triclinic HfZr2NbTe8 [P-1, no. 2], Va_{Te}^{0} defect (site 2 of 4), supercell of 24 atoms by HSE06+D3(BJ) => DOS within ~0.4 eV of EF 0.226 states/eV per atom
cubic PdAl [P2_13, no. 198], Ge_{Al} defect, 1 out of 16 by DFT (LDA) => DOS within ~0.4 eV of EF 0.223 states/eV per atom
tetragonal Ca2Pt4Zn3Sn [P-4m2, no. 115], Va_{Zn}^{0} defect (8-fold site), supercell of 30 atoms by DFT-HSE06 => DOS within ~0.4 eV of EF 0.288 states/eV per atom
orthorhombic MnO2 [Pnnm, no. 58] by BEEF-vdW => DOS within ~0.4 eV of EF 0.207 states/eV per atom, max. atomic spin moment ms 2.510 μB [observed: MnO2 (P42/mnm): ordered moment = 2.34 μB (for Mn)]
V7Pd [I4/mmm], Ni substituting for Pd, 1 in 4 by DFT-HSE06 => DOS within ~0.4 eV of EF 0.684 states/eV per atom
hexagonal Ca2Cu3Ge [P6_3/mmc, no. 194], Va_{Ca}^{0} defect, supercell of 36 atoms by DFT-HSE06 => DOS within ~0.4 eV of EF 0.292 states/eV per atom
PtNi3Si4 [P21/m], Sb substituting for Si (next to 6 Ni and 2 Si), 1 in 16 by DFT-PBEsol => DOS within ~0.4 eV of EF 0.313 states/eV per atom
monoclinic Ta2As3P [C2/m, no. 12], Sb_{As} defect (8-fold site), 1 out of 18 by DFT-PBEsol => DOS within ~0.4 eV of EF 0.150 states/eV per atom
triclinic Sc3S4 [P-1, no. 2] by DFT-PBEsol => DOS within ~0.4 eV of EF 0.287 states/eV per atom
tetragonal FePt2Ga [I4/mmm, no. 139] by SOGGA => DOS within ~0.4 eV of EF 0.802 states/eV per atom, DOS spin polarization near EF -68.29 %, max. atomic spin moment ms 2.926 μB
K2PdNiH6 [P-3m1] by HISS => DOS within ~0.4 eV of EF 0.012 states/eV per atom
MoPt9In2 [P4/mmm], neutral Pt vacancy (site 2 of 4), 24-atom cell by DFT-r2SCAN => DOS within ~0.4 eV of EF 0.584 states/eV per atom
rhombohedral Mn4GeS8 [R-3m, no. 166], N_{i}^{0} defect, supercell of 26 atoms by DFT-PBEsol (remark: doubtful) => DOS within ~0.4 eV of EF 0.485 states/eV per atom, DOS spin polarization near EF -4.85 %, net spin magnetisation per cell 9.504 μB, max. atomic spin moment ms 2.464 μB
tetragonal YPdZnGe2 [I-4m2, no. 119], Sb_{Ge} defect, 1 out of 10 by optB88-vdW => DOS within ~0.4 eV of EF 0.249 states/eV per atom
tetragonal Hf3Si2 [P4/mbm, no. 127], Lu_{Hf} defect (4-fold site), 1 out of 24 by DFT-HSE06 => DOS within ~0.4 eV of EF 0.516 states/eV per atom
Y5Ir2In4 [Pbam] by DFT-r2SCAN => DOS within ~0.4 eV of EF 0.511 states/eV per atom
rhombohedral Pd3Se2 [R32, no. 155], Va_{Se}^{0} defect, supercell of 45 atoms by DFT-HSE06 => DOS within ~0.4 eV of EF 0.353 states/eV per atom
tetragonal TiNb2Si2 [P4/mbm, no. 127], Al_{Si} defect, 1 out of 12 by HSEsol => DOS within ~0.4 eV of EF 0.214 states/eV per atom
orthorhombic Ba5TaN4F2 [Amm2, no. 38], Va_{Ba}^{0} defect (4-fold site), supercell of 36 atoms by DFT-HSE06 => DOS within ~0.4 eV of EF 0.113 states/eV per atom
Sc2BiO2 [I4/mmm], As substituting for Bi, 1 in 5 by OFR2 => DOS within ~0.4 eV of EF 0.138 states/eV per atom
triclinic MoVS3Se [P1, no. 1] by vdW-DF => DOS within ~0.4 eV of EF 0.561 states/eV per atom
Zr6C2N3O [C2/m] by BEEF-vdW => DOS within ~0.4 eV of EF 0.278 states/eV per atom
cubic TiNb3CN3 [Pm-3m, no. 221], Va_{N}^{0} defect, supercell of 32 atoms by HISS => DOS within ~0.4 eV of EF 0.333 states/eV per atom
orthorhombic Sn3SiGe4 [Pmm2, no. 25], In_{Sn} defect (next to 2 Ge and 2 Sn), 1 out of 12 by DFT-HSE06 => DOS within ~0.4 eV of EF 0.089 states/eV per atom
trigonal HfTa3C2 [P-3m1, no. 164] by WC => DOS within ~0.4 eV of EF 0.526 states/eV per atom
tetragonal MgLaSn6 [P4/mmm, no. 123], Va_{La}^{0} defect, supercell of 32 atoms by DFT-PBEsol => DOS within ~0.4 eV of EF 0.468 states/eV per atom
Hf3CrAl3Ge2 [P31m], neutral Hf interstitial, 27-atom cell by SCAN+rVV10 => DOS within ~0.4 eV of EF 0.548 states/eV per atom
tetragonal La8Sn5P [I-4, no. 82] by DFT-HSE06 => DOS within ~0.4 eV of EF 0.553 states/eV per atom
Au4Ag [I4/mmm], neutral Ag interstitial, 25-atom cell by DFT-r2SCAN => DOS within ~0.4 eV of EF 0.246 states/eV per atom
monoclinic Hf2PtGe2 [C2/m, no. 12], Fe_{Pt} defect, Fe doping level: 25% by HSEsol => DOS within ~0.4 eV of EF 0.318 states/eV per atom
Sc4Sb3S [Cmmm] by DFT-HSE06 => DOS within ~0.4 eV of EF 0.271 states/eV per atom, G_VRH 47.47 GPa, modulus of elasticity (Hill average) 118.1 GPa, ν_VRH 0.244, vL (polycrystal) 5.221 km/s, transverse wave speed cT in a polycrystalline solid 3.039 km/s
monoclinic Zr8N2O [C2/m, no. 12] by BEEF-vdW => DOS within ~0.4 eV of EF 0.635 states/eV per atom